N (elemental nitrogen) (space group P63/mmc, #194) by evGW@r2SCAN => calculated direct band gap 15.26 eV; vs experiment: N2 (Pa-3): optical gap 8.5 eV (film, 6 K, VUV absorption)
C2H12Tl2N2 (space group P21/c, #14) by r2SCAN+D3(BJ) => calculated direct band gap 3.969 eV
NaSeO4 (space group P-1, #2) by RS-DDH => calculated direct band gap 7.061 eV
SrCuTeF (space group P4/nmm, #129) by HSEsol => calculated direct band gap 2.419 eV, mh* (harmonic average over directions) 0.468 mₑ
C9H5N (space group P-1, #2) by HSE06+D3(BJ) => calculated direct band gap 3.888 eV, mh* (harmonic average over directions) 3.085 mₑ
ordered Hg0.25Zn0.75S (space group P3m1, #156), ε_biax = +2% in the (0001) plane by evGW0@r2SCAN => calculated direct band gap 2.060 eV
C10H8N2 (space group P21/c, #14) by non-SCC DFTB+LJ (tight binding) => calculated direct band gap 4.032 eV
C7H4Cl2O (space group P21, #4), ε_biax = -3% in the (001) plane by HSE06+D3 => calculated direct band gap 3.771 eV, strain energy 1.148 meV atom⁻¹, average of the two in-plane principal stresses (tension taken as positive) -0.385 GPa